## Li3 S3 Se1 V1 (R3m, rhombohedral)
r²SCAN+SOC results
remark: doubtful
directionally averaged hole effective mass (harmonic mean): 1.879 m0

## Ag1 Ba1 Rb1 Se4 V1 (I-4, tetragonal)
vdW-DF-cx results
electronic density of states near the Fermi level (within about 0.2 eV): 0.453 states/eV per atom
spin polarization near EF: 99.96 %
largest single-site spin moment (m_max): 1.031 μB

## H6 Na1 Os1 Y1 (F-43m, cubic), at 4 GPa
r2SCAN meta-GGA results
calculated Eg^dir: 3.351 eV

## Sr2SiO4 (I4/mmm)
r2SCAN meta-GGA results
lattice parameter a: 3.705 angstrom
lattice constant c: 12.24 angstrom
ρ_calc: 5.285 g/cm³
average nearest-neighbour interatomic distance: 2.028 angstrom
expt.: Sr2SiO4 (orthorhombic, Pnma): density = 4.5 g/cm³ (298 K)

## Ca1 Mg3 (P63/mmc, hexagonal)
r2SCAN meta-GGA results
volume per atom: 26.9 Å³ per atom

## Al1 Ir1 Mn1 Ta1 (F-43m, cubic)
optPBE-vdW results
Voigt–Reuss–Hill shear modulus: 119.0 GPa
Young's modulus (Voigt–Reuss–Hill average): 304.9 GPa
C11: 385.8 GPa
C12: 155.0 GPa
C44: 121.5 GPa
ν (Hill average): 0.281

## Zr2N (P-3m1)
HSE06 hybrid DFT results
electronic density of states near the Fermi level (within about 0.2 eV): 0.611 states/eV per atom
avg. Fermi velocity vF: 3.474 10⁵ m/s

## Fe1 Rb1 Se2 (C2/c, monoclinic), +1.6% biaxial strain in the (010) plane
HSE06 hybrid DFT results
calculated band-gap energy: 2.15 eV

## S6 Sn1 Ti1 Zr1 (Cm, monoclinic), -1.6% biaxial strain in the (001) plane
TASK results
calculated Eg^dir: 1.170 eV

## Cl1 S1 Sr1 Tl1 (R3m, rhombohedral)
r2SCAN meta-GGA results
volume per atom: 31.2 Å³ per atom

## Mg2 O1 S1 (Pmmn, orthorhombic), +0.8% biaxial strain in the (001) plane
PET-OMat-S (machine-learned potential) results
volume per atom: 14.3 Å³ per atom

## Al2 Ga4 P1 Sb5 (P3m1, trigonal)
GGA-PBEsol results
Voigt–Reuss–Hill shear modulus: 30.90 GPa
Young's modulus (Voigt–Reuss–Hill average): 78.12 GPa
C11: 99.64 GPa
C12: 34.98 GPa
C13: 28.94 GPa
C33: 111.9 GPa

## NiAs-type SnCu
HSE06 hybrid DFT results
remark: doubtful: it includes the strain energy of another functional's geometry
E_f: -0.01 eV atom⁻¹

## Cu (Fm-3m), +2% uniaxial strain along [001], other dimensions held
r2SCAN meta-GGA results
electronic density of states near the Fermi level (within about 0.2 eV): 0.288 states/eV per atom
avg. Fermi velocity vF: 11.35 10⁵ m/s
ħω_p (directional average): 9.188 eV
ħω_p,ab: 9.186 eV
Drude plasma energy ħω_p along the c axis: 9.192 eV
bulk resistivity × MFP, directional mean: 6.653 10⁻¹⁶ Ω m²
expt.: unstrained Cu (Fm-3m): plasma energy = 8.8 eV (by fitting optical data), plasma energy = 9.3 eV (optical constants), plasma energy = 9.3 eV (bulk)

## Cu1 Mg3 Rh2 (Cmmm, orthorhombic)
PET-OMat-S (machine-learned potential) results
volume per atom: 15.2 Å³ per atom

## pyrite-type SnO2 (Pa-3)
HISS results
volume per atom: 10.7 Å³ per atom
expt.: SnO2 (P42/mnm): volume = 11.92 Å³/atom (diffraction)